DFT results

We ran DFT-LDA on the (001) surface of aluminum (film thickness 6.0 Å) and found that its workfunction is 4.49 eV. Experiment gives it a work function of 4.41 eV (fcc, (001) face). We ran GGA-PBEsol on the (110) surface of cubic IrInBi in F4̄3m (film thickness 4.6 Å) and found that its workfunction is 4.24 eV. When the (110) surface of frohbergite (iron ditelluride) (film thickness 11.9 Å) is calculated with GGA-PBEsol (remark: doubtful), the workfunction is 4.78 eV. When the (0001) surface of hexagonal Mo₃InTe₃ in P6₃/m (film thickness 6.9 Å) is calculated with r2SCAN meta-GGA, the workfunction is 4.52 eV. When a freestanding sheet of trigonal TiSSe in P3m1 (1 layer thick) is calculated with optB88-vdW, the workfunction is 5.54 eV. We ran GGA-PBEsol on the (100) surface of Nb2CN in Imm2 (6.0 Å film) and found that its workfunction is 4.05 eV. We ran WC on a (101) surface slab of titanium dihydride (ca. 8 Å thick, outermost hydrogen exchanged for fluorine) and found that its workfunction is 4.30 eV. We ran PBE+D3 on the (100) surface of tetragonal CaGa₃Si in I4mm (film thickness 6.8 Å) and found that its workfunction is 3.96 eV. When the (101) surface of SrNi2As2 in I4/mmm (11.6 Å film) is calculated with rVV10, the workfunction is 4.53 eV. We ran GGA-PBEsol on the (110) surface of orthorhombic molybdenum tetraboride in Immm (film thickness 10.1 Å) and found that its workfunction is 5.13 eV. We ran GGA-PBE on the (110) surface of tetragonal VTaC₂ in P4/mmm (film thickness 4.4 Å) and found that its workfunction is 3.55 eV. When the (112̄0) surface of trigonal NiAgIn in P3m1 (film thickness 6.6 Å) is calculated with r2SCAN meta-GGA, the workfunction is 4.48 eV. When the (110) surface of cubic HfCu in Pm3̄m (film thickness 6.8 Å) is calculated with GGA-PBE, the workfunction is 4.02 eV. We ran r2SCAN meta-GGA on the (010) surface of Ta2CSe in Imm2 (4.8 Å film) and found that its workfunction is 4.60 eV. We ran GGA-PBEsol on the (10-10) surface of hcp Ni in P63/mmc (16.9 Å film) and found that its workfunction is 5.08 eV. In the lab, Ni (Fm-3m) shows a work function of 5 eV (approximate, surface before oxidation). When the (111) surface of body-centered cubic gold (film thickness 13.1 Å) is calculated with PBE+D3, the workfunction is 4.93 eV. Experiment gives Au (Fm-3m) a work function of 5.31 eV ((111) face).